MoHfN$_{2}$ (P$\bar{6}$m2, hexagonal), (0001)-plane biaxial strain: +1.5%
functional: PBEsol
lattice constant a: 3.022 Å
lattice parameter c: 5.447 Å
mass density: 11.66 g/cm^3
mean nearest-neighbor separation: 2.194 Å
minimum distance from Hf to its nearest neighbors: 2.255 Å
distance from Hf to its farthest first-shell neighbor: 2.255 Å

rhombohedral Bi2Se3 (R-3m), +1.6% biaxial strain in the (0001) plane, other dimensions held
functional: GFN1-xTB (tight binding)
E(ε) − E(0): 4.461 meV atom⁻¹
mean in-plane normal stress in the tension-positive convention: 1.650 GPa

In2GaAsSb2 (P3m1)
functional: PBEsol
wavenumber of the lowest-lying optical phonon at the Brillouin zone centre (negative if imaginary): 33.27 cm⁻¹

Ge$_{7}$C (P3m1, trigonal), +3% shear, axes [0001] and [1$\bar{1}$00]
functional: MACE-MPA-0 (machine-learned potential)
E(ε) − E(0): 1.740 meV atom⁻¹
τ: 0.898 GPa

6H-SiC, initial space group P63mc, form 1
functional: GFN1-xTB (tight binding)
structural energy difference relative to the P3m1 form: 2.01 meV atom⁻¹

Sn$_{2}$Pd$_{2}$CuAg$_{3}$ (Amm2, orthorhombic)
functional: PET-OMat-S (machine-learned potential)
ΔH$_{f}$: -0.16 eV per atom

NiScO$_{3}$ (P4mm, tetragonal), P = 6 GPa
functional: r2SCAN
density of states N(E) averaged over approximately E$_{F}$ ± 0.2 eV: 0.260 states/eV per atom

CuTa (P4/mmm, tetragonal)
functional: PBE
lattice constant a: 2.798 Å
lattice parameter c: 3.877 Å
mass density: 13.38 g/cm^3
mean nearest-neighbor separation: 2.770 Å

Pt$_{2}$SSe$_{3}$, atomically thin sheet, under an in-plane biaxial strain of +1%
functional: PBEsol
remark: doubtful
CBM depth below vacuum: 4.30 eV

ZrCoP$_{2}$ (P4/nmm, tetragonal), ε_[001] = +3%, uniaxial
functional: r2SCAN
density of states N(E) averaged over approximately E$_{F}$ ± 0.2 eV: 0.536 states/eV per atom
E(ε) − E(0): 8.556 meV atom⁻¹
uniaxial normal stress (compression negative): 6.450 GPa

Fe$_{2}$Sr$_{3}$O$_{5}$ (Immm, orthorhombic), (001)-plane biaxial strain: +0.5%
functional: PBEsol
lattice constant a: 3.565 Å
cell parameter along the b axis: 3.804 Å
lattice parameter c: 19.96 Å
mass density: 5.576 g/cm^3
mean nearest-neighbor separation: 2.087 Å
minimum distance from Fe to its nearest neighbors: 1.885 Å
experiment: Fe2Sr3O5 (Immm): a = 3.517, b = 3.954, c = 20.917 Å (synchrotron powder X-ray diffraction, on the paper's own axes)

Al$_{4}$TeSe$_{2}$S (P3m1, trigonal)
functional: SevenNet-l3i5+D3(BJ) (machine-learned potential)
wavenumber of the lowest-lying optical phonon at the Brillouin zone centre (negative if imaginary): 16.13 cm⁻¹

ZnFeTe$_{2}$ (R3m, rhombohedral)
functional: PBEsol
remark: not the ground state
net magnetization: 0.85 μ_B/atom

Sn$_{3}$SSe$_{2}$ (Immm, orthorhombic)
functional: PBEsol
remark: doubtful: it includes the strain energy of another functional's geometry
ΔH$_{f}$: -0.44 eV per atom

SnGeSiO6 (P2)
functional: MACE-MPA-0 (machine-learned potential)
wavenumber of the lowest-lying optical phonon at the Brillouin zone centre (negative if imaginary): -97.55 cm⁻¹

TiSiC$_{2}$ (R3m, rhombohedral), in the HfSiC$_{2}$ lattice
functional: LDA
calculated E$_{g}$ (direct): 1.255 eV

PtCo$_{3}$Fe$_{4}$ (P4/mmm, tetragonal), in the Fe$_{4}$Co$_{3}$Ni lattice
functional: PBEsol
density of states N(E) averaged over approximately E$_{F}$ ± 0.2 eV: 0.959 states/eV per atom
spin polarization near the Fermi level: -70.04 %
maximum site-projected spin moment: 2.672 μB

AlFeCo$_{2}$ (Cmcm, orthorhombic)
functional: LDA
net magnetization: 1.24 μ_B/atom
experiment: AlFeCo2 (Fm-3m): saturation moment per atom 1.317 μB

ZrNbN2 (P4/mmm), -3.6% biaxial strain in the (110) plane, other dimensions held
functional: PBE
mean nearest-neighbor separation: 2.170 Å
minimum distance from N to its nearest neighbors: 2.170 Å
distance from N to its farthest first-shell neighbor: 2.251 Å

Ni$_{3}$Sb (P6$_{3}$/mmc, hexagonal), (0001)-plane biaxial strain: +1%
functional: PBEsol
strain component in the direction normal to (0001): -0.959 %

TiAu2 (I4/mmm), +1.6% biaxial strain in the (001) plane
functional: MACE-MPA-0 (machine-learned potential)
E(ε) − E(0): 7.324 meV atom⁻¹
mean in-plane normal stress in the tension-positive convention: 4.042 GPa

TaC (P$\bar{6}$2m, hexagonal), in the TaN lattice
functional: vdW-DF-cx
density of states N(E) averaged over approximately E$_{F}$ ± 0.2 eV: 0.667 states/eV per atom

PdPtSe$_{4}$ (P2$_{1}$/c, monoclinic), ε_[001] = -1%, uniaxial
functional: rev-vdW-DF2
E(ε) − E(0): 1.176 meV atom⁻¹
uniaxial normal stress (compression negative): -1.675 GPa

WZ InAs, (0001)-plane biaxial strain: +3%
functional: PET-OMAD-S (machine-learned potential)
remark: without LO-TO splitting
top zone-centre optical mode: 198 cm⁻¹
experiment: InAs (P63mc): highest zone-centre phonon 217.2 cm⁻¹ (nanostructure, 78 K, Raman scattering)

Ga$_{2}$ScYO$_{6}$ (R3, rhombohedral)
functional: MACE-MPA-0 (machine-learned potential)
B$_{0}$: 162 GPa

AlH3 (R-3c)
functional: GW (G₀W₀@PBE)
calculated energy gap: 4.19 eV
experiment: optical gap 3.72 eV (powder, UV-vis diffuse reflectance absorption edge)

Sc3AlN (Pm-3m), on the lattice of Sc3InN
functional: PBE
mean nearest-neighbor separation: 2.422 Å
⟨d⟩ from the Al site to its 12 NNs: 3.163 Å

TiSnBa$_{2}$O$_{6}$ (Fm$\bar{3}$m, cubic)
functional: LDA (VWN)
calculated energy gap: 2.88 eV

Mg2GeSiO6 (Cc)
functional: r2SCAN
calculated energy gap: 4.02 eV

CaCu2O4 (I41/a), -1.5% biaxial strain in the (001) plane
functional: r2SCAN
volume: 10.8 Å³ per atom

PbGe$_{3}$ (P3m1, trigonal), in the SnGe$_{3}$ lattice
functional: SevenNet-l3i5 (machine-learned potential)
wavenumber of the lowest-lying optical phonon at the Brillouin zone centre (negative if imaginary): 11.57 cm⁻¹

GaIn$_{3}$Se$_{4}$, atomically thin sheet
functional: HSE06@PBE
CBM depth below vacuum: 3.93 eV